r2SCAN+SOC run on rhombohedral Ba-Ag-Zn compound BaAgZn2 (space group R3m) finished: volume = 26 Å³/atom
r²SCAN run on tetragonal V-Ni-Ga compound VNi2Ga (space group P4/mmm) finished: volume = 12 Å³/atom [expt.: VNi2Ga (Fm-3m): volume = 12.23 Å³/atom (diffraction)]
r²SCAN run on PtPdF5 (space group C2/c), Ni substituting for Pt, 1 in 4 finished: density of states within about 0.4 eV of the Fermi level = 0.205 states/eV per atom, spin polarisation near the Fermi level = 2.29 %, net spin moment of the cell = 2 μB, largest spin moment on one atom = 1.700 μB
GGA-PBEsol run on MgLa2MnC (space group P4/mmm) finished: density of states within about 0.4 eV of the Fermi level = 0.816 states/eV per atom, spin polarisation near the Fermi level = -28.78 %, largest spin moment on one atom = 1.857 μB